{"formula": "YAg4Al8", "sg": "C2/m", "case": "neutral Al vacancy (14-fold site), 26-atom cell", "xc": "r2SCAN", "density of states within about 0.4 eV of the Fermi level [states/eV per atom]": 0.259}
{"formula": "Ba2SrTaO6", "sg": "C2/m", "case": "(010) surface, 9.1 Å film", "xc": "r2SCAN", "density of states within about 0.2 eV of the Fermi level [states/eV per atom]": 1.007}
{"formula": "CuRhSiS4", "sg": "No. 74", "case": "substitutional Pt on the Rh site, 1 in 4", "xc": "PET-OMAD-S+D3(BJ) (machine-learned potential)", "substitution energy [eV]": 0.54}
{"formula": "Ga3Al4As2Sb5", "sg": "No. 1", "xc": "HSE06", "calculated widest gap near the Fermi level [eV]": 1.262, "calculated gap between filled and empty levels [eV]": 1.262}
{"formula": "ScSbSe2Te", "sg": "No. 1", "case": "neutral Sc-site vacancy (next to 3 Se and 3 Te), 30-atom cell, from the pure elements", "xc": "BEEF-vdW", "remark": "doubtful: it includes the strain energy of another functional's geometry", "formation energy [eV]": 4.00}
{"formula": "CoPTe", "sg": "No. 29", "case": "(100) slab, 5.8 Å film", "xc": "evGW0@r²SCAN", "calculated band gap [eV]": 0.58}
{"formula": "KMgCuS2", "sg": "No. 13", "case": "neutral Mg-site vacancy, 40-atom cell", "xc": "r2SCAN", "remark": "doubtful", "net spin moment of the cell [μB]": 2}
{"formula": "SnGe2SeTe2", "sg": "No. 8", "case": "(010) slab, 4.2 Å film", "xc": "PBEsol", "mean distance to the nearest neighbour [Å]": 2.776, "distance between the film's outermost nuclei [Å]": 2.502, "shortest distance between two atoms [Å]": 2.750}
{"formula": "trirutile NiTa2O6", "measured": "ordered moment 1.93 μB (tri-rutile, for Ni, 2 K, neutron powder diffraction)", "xc": "EV93", "largest spin moment on one atom [μB]": 1.618}
{"formula": "AgCuSn", "sg": "No. 216", "case": "(110) slab, 10.7 Å film", "xc": "r2SCAN", "surface energy [J/m2]": 0.90}
{"formula": "YHf2Rh3", "sg": "No. 123", "case": "neutral Y-site vacancy, 24-atom cell, from the pure elements", "xc": "HSE06", "remark": "doubtful: it includes the strain energy of another functional's geometry", "formation energy [eV]": 2.55}
{"formula": "scheelite-type CaMoO4", "sg": "No. 88", "case": "(001) slab, 11.3 Å film", "xc": "LDA", "ionization potential [eV]": 7.73}
{"formula": "Hf3TiBi2P2", "sg": "No. 156", "xc": "PBEsol", "density of states within about 0.2 eV of the Fermi level [states/eV per atom]": 0.290}
{"formula": "Fe6CoPt2Ni", "sg": "No. 99", "xc": "r²SCAN+rVV10", "remark": "doubtful: it includes the strain energy of another functional's geometry", "formation energy [eV/atom]": -0.18}
{"formula": "Al5P3As2", "sg": "No. 5", "case": "(100) slab, 8.8 Å film", "xc": "LDA", "electron affinity [eV]": 4.87}
{"formula": "Nb4B2SnAs", "sg": "No. 187", "xc": "MACE-MPA-0 (machine-learned potential)", "volume [Å³/atom]": 15.6}
{"formula": "RuCo2Ni", "sg": "No. 187", "case": "(11-20) slab, 7.7 Å film", "xc": "HSE06", "remark": "doubtful: the cells may be in different spin or electronic states, so their differences needn't come from the stated change", "density of states within about 0.2 eV of the Fermi level [states/eV per atom]": 0.336, "spin polarisation near the Fermi level [%]": -9.66}
{"formula": "Ca2Cu2Ga", "sg": "No. 15", "xc": "HSE06", "remark": "doubtful: it includes the strain energy of another functional's geometry", "formation energy [eV/atom]": -0.26}
{"formula": "Ruddlesden-Popper Ba2ZrO4", "sg": "I4/mmm", "case": "H substituting for O (next to 2 Zr), 1 in 20", "xc": "MACE-MPA-0 (machine-learned potential)", "substitution energy [eV]": 4.37}
{"formula": "HfZr4SSe9", "sg": "No. 8", "xc": "PET-MAD-S 1.6+D3(BJ) (machine-learned potential)", "shear modulus (Hill average) [GPa]": 23.16, "Young's modulus (Hill average) [GPa]": 57.15, "highest zone-centre vibration of the computed cell [cm⁻¹]": 295.0, "energy of mixing from Hf5SSe9 and Zr5SSe9 in the Cm structure [meV/atom]": -0.562, "Poisson's ratio (Hill average)": 0.234}
{"formula": "NbRuNiAl", "sg": "No. 216", "xc": "PET-OMat-S (machine-learned potential)", "lowest optical phonon at the zone centre (negative if imaginary) [cm⁻¹]": 133.8}
{"formula": "R-Nb2O5", "case": "(010) slab, 7.6 Å film", "measured": "bulk Nb2O5 (orthorhombic T-phase, Pbam): band gap 3.42 eV (powder, UV-vis spectroscopy)", "xc": "HSE06", "calculated band gap [eV]": 4.11}
{"formula": "U2W", "sg": "No. 139", "xc": "HSE12s", "calculated band gap [eV]": 0.00}
{"formula": "CaY2SnN", "sg": "No. 123", "case": "neutral antisite Ca on the Y sublattice, 30-atom cell", "xc": "TM", "density of states within about 0.4 eV of the Fermi level [states/eV per atom]": 0.380}
{"formula": "AuAs2F12", "sg": "No. 2", "case": "substitutional Se on the F site (site 5 of 6), 1 in 24", "xc": "LDA", "density of states within about 0.4 eV of the Fermi level [states/eV per atom]": 0.153}
{"formula": "Sr2PbGe2", "sg": "No. 65", "case": "(100) slab, 8.1 Å film", "xc": "HSE06", "remark": "doubtful: it includes the strain energy of another functional's geometry", "surface energy [J/m2]": 0.76}
{"formula": "NbCo2", "sg": "No. 194", "case": "(10-10) slab, 8.2 Å film", "xc": "PBEsol", "work function [eV]": 4.31}
{"formula": "AgCu4Bi", "sg": "No. 216", "case": "substitutional Ni on the Cu site, 1 in 16", "xc": "MACE-MPA-0 (machine-learned potential)", "substitution energy [eV]": 0.08}
{"formula": "CdSiPAs", "sg": "No. 24", "xc": "HSE06", "calculated band gap [eV]": 1.91}
{"formula": "Au2In2BiSb", "sg": "P-4m2", "xc": "r2SCAN", "lattice constant a [Å]": 4.815, "lattice constant c [Å]": 6.667}
{"formula": "Ir2Si", "sg": "No. 62", "case": "(001) slab, 15.3 Å film", "xc": "PBEsol", "surface energy [J/m2]": 2.35}
{"formula": "BaZn2Sb2", "case": "(100) film, about 13 Å thick (on the ordered crystal's own axes), with Cd for the outermost Zn", "xc": "PBEsol", "mean distance to the nearest neighbour [Å]": 2.863, "height between the outermost atoms [Å]": 10.70, "distance from a replaced site to the nearest atom of the rest of the film [Å]": 2.776}